Computed values

According to r2SCAN, RbZnBr<sub>3</sub> [Pm-3m] has a net magnetic moment μ of 0.00 μB per atom.
At the PBE level, molybdenum monoboride (MoB) [P-6m2] shows a net magnetic moment μ of 0.00 μB per atom.
At the r2SCAN level, ScAsS [P4/nmm] shows a net magnetic moment μ of 0.00 μB per atom.
According to PBE, Hf<sub>4</sub>NiPd [P4/nbm] has a net magnetic moment μ of 0.00 μB per atom.
At the r2SCAN level, ReMn6Ir6 [I4mm] shows a net magnetic moment μ of 0.00 μB per atom.
According to HSE06, LuGaTeO6 [P312] has a net magnetic moment μ of 0.00 μB per atom.
At the r2SCAN+U level, Co<sub>3</sub>Fe<sub>2</sub>GeO<sub>8</sub> [R3m] shows a net magnetic moment μ of 0.64 μB per atom.
At the r2SCAN level, ScBeSi [I41md] shows a net magnetic moment μ of 0.00 μB per atom.
At the r2SCAN+rVV10 level, Rb3Sn2I9 [P3m1] shows a net magnetic moment μ of 0.00 μB per atom.
According to r2SCAN, VNi<sub>2</sub>B<sub>4</sub> [Immm] has a net magnetic moment μ of 0.00 μB per atom.
According to PBE, chromium antimony triselenide (CrSbSe<sub>3</sub>) [Pnma] has a net magnetic moment μ of 0.60 μB per atom. Measurements on it find a saturation moment per atom of 0.6 μB (polycrystal, saturation magnetisation by VSM at 1.8 K).
According to r2SCAN, Np<sub>2</sub>F<sub>9</sub> [P422] has a net magnetic moment μ of 0.45 μB per atom.
According to r2SCAN+rVV10, Ni<sub>2</sub>HfTe<sub>3</sub> [P2<sub>1</sub>/m] (remark: the magnetic order is undecided) has a net magnetic moment μ of 0.13 μB per atom.
According to r2SCAN, VMo<sub>2</sub>B<sub>2</sub> [P4/mbm] has a net magnetic moment μ of 0.00 μB per atom.
At the r2SCAN level, GdPd2Al [Pnma] (remark: the magnetic order is undecided) shows a net magnetic moment μ of 1.84 μB per atom.
At the r2SCAN level, Li<sub>4</sub>AgSbS<sub>4</sub> [P2<sub>1</sub>/m] shows a net magnetic moment μ of 0.00 μB per atom.